First-principles data

## RbCrS2O8 (space group No. 147)
PBEsol+SOC results
magnetic moment: 0.2 μB per atom
experiment: saturation moment per atom 0.25 μB (powder, 1.8 K, magnetisation against field)

## Pt5Cu2Ni (space group No. 166)
PBEsol results
magnetic moment: 0.1 μB per atom

## Sr2Mn3Bi2O2 (space group I4/mmm), spins ferromagnetic
r2SCAN results
magnetic moment: 1.4 μB per atom

## TiVCr2N4 (space group No. 47)
HSE06 results
remark: doubtful
magnetic moment: 0.5 μB per atom

## FePb (space group P6/mmm), spins parallel
PBEsol results
magnetic moment: 1.1 μB per atom

## MnFe2Ni8 (space group C2/m), +3.6% uniaxial strain along [100], other dimensions held
r2SCAN results
magnetic moment: 1.4 μB per atom

## BaVAs2O8 (space group No. 12), 15 GPa
r²SCAN-L results
magnetic moment: 0.1 μB per atom

## Ta2VFe3 (space group No. 166), 120° spin configuration
LDA results
magnetic moment: 0.0 μB per atom